First-principles data

compound	symmetry	case	method	remark	result	measured
LaBiGa₂O₆	P3̄m1, no. 164	-	DFT-PBE	-	density 6.804 g/cm³; mean distance to the nearest neighbour 2.037 Å; lattice constant a 3.755 Å; lattice constant c 11.66 Å; mean distance from the Ga site to its 2 nearest neighbours 1.870 Å	-
ordered In₀.₅Ga₀.₅S	P6₃mc, no. 186	-	PBE+D3(BJ)	-	hole mass (harmonic mean over directions) 0.317 m_e; shear modulus (Hill average) 18.71 GPa; Young's modulus (Hill average) 46.95 GPa; elastic constant C11 88.22 GPa; elastic constant C12 26.11 GPa	-
Se	P3₁21, no. 152	(0001)-plane biaxial strain: -3%	PBEsol+D3(BJ)	without LO-TO splitting	highest zone-center phonon 194 cm⁻¹	unstrained Se (chain-structured selenium, P3121): highest zone-centre phonon = 236 cm⁻¹ (powder, Raman spectroscopy)
double perovskite LiLa₂RuO₆	-	(010)-plane biaxial strain: -1.5%	TPSS	-	magnetic moment 0.30 μB per atom	-
TiN	-	-	RPBE	-	density of states within about 0.2 eV of the Fermi level 0.439 states/eV per atom; mean Fermi velocity 6.848 10⁵ m/s; shear modulus (Hill average) 176.1 GPa; Young's modulus (Hill average) 431.5 GPa; elastic constant C11 538.1 GPa; elastic constant C12 123.3 GPa	shear modulus = 192 GPa (cubic), Young's modulus = 450 GPa (298 K), C11 = 625 GPa (cubic), C12 = 165 GPa (cubic)
NbWTe₄	-	freestanding sheet, +0.75% in-plane uniaxial strain perpendicular to the shortest lattice vector	PW91	-	work function 4.93 eV	-
ScNiSb	F-43m	on the lattice of LuNiSb	DFT-PBE	-	mean distance to the nearest neighbour 2.719 Å; mean distance from the Sc site to its 4 nearest neighbours 2.719 Å	-
MgSn2O5	Cmcm	-	LDA+U	doubtful	hole mass (harmonic mean over directions) 2.788 m_e	-
GeSi4C4Sn	P3m1	-1.6% biaxial strain in the (11-20) plane	DFT-PBE	-	strain normal to the (11-20) plane 1.370 %	-
ordered Sn₀.₃₇₅Ge₀.₀₆₂₅Si₀.₅₆₂₅	R3m, no. 160	-	PET-MAD-S 1.6 (machine-learned potential)	-	bulk modulus 62 GPa	-
NiAs-type MgSe	-	-	DFT-PBEsol	-	calculated band gap 2.35 eV	MgSe (zincblende, F-43m): band gap = 4.0 eV
PdAu6AgIn2	P3m1	-	DFT-PBE	-	volume 20.7 Å³ per atom	-
ordered In₀.₅Ga₀.₅Sb	Ima2, no. 46	-	PET-OMAD-S+D3(BJ) (machine-learned potential)	-	formation energy -0.01 eV per atom	-
In2NSb	P-4m2	-	MACE-MPA-0 (machine-learned potential)	doubtful: it relaxed to a cell whose proportions differ from the given one's by over 8%; without LO-TO splitting	highest zone-center phonon 378 cm⁻¹	-
Cr₄AlS₈	F4̄3m, no. 216	-	PET-OMat-S (machine-learned potential)	-	formation energy -0.76 eV per atom	-
ordered InAs₀.₅P₀.₅	P4̄m2, no. 115	-1% [001] uniaxial strain	PET-OMAD-S (machine-learned potential)	-	volume 26.7 Å³ per atom	-
Cu₂Ag₅In₃	Pm, no. 6	-	DFT (r2SCAN)	-	density of states within about 0.2 eV of the Fermi level 0.316 states/eV per atom	-
NbP	I4₁md, no. 109	-	DFT-PBEsol	-	bulk modulus 203 GPa	bulk modulus = 207 GPa (synchrotron XRD in a diamond anvil cell)
Ga₃PAs₂	P3m1, no. 156	-	GW (G0W0 from PBE)	-	calculated band gap 0.95 eV	-
LaYCuS4	I4mm	-	PET-MAD-S 1.6 (machine-learned potential)	without LO-TO splitting	highest zone-center phonon 396 cm⁻¹	-
PtNiAl₂	Pmn2₁, no. 31	(100)-plane biaxial strain: -3%	AM05	-	density of states within about 0.2 eV of the Fermi level 0.329 states/eV per atom	-
Ga₂AlN₃	R3, no. 146	-	r²SCAN+D3(BJ)	doubtful: it includes the strain energy of another functional's geometry	formation energy -0.98 eV per atom	-
B2 TiCo	Pm3̄m, no. 221	under uniaxial strain of -2.25% in the [111] direction, other dimensions fixed	AM05	-	density of states within about 0.2 eV of the Fermi level 1.286 states/eV per atom; mean Fermi velocity 3.299 10⁵ m/s; spin polarisation near the Fermi level -1.97 %; largest spin moment on one atom 0.296 μB	-
AlB3N4	Imm2	at 3 GPa	r²SCAN+D3(BJ)	-	calculated band gap 2.60 eV	-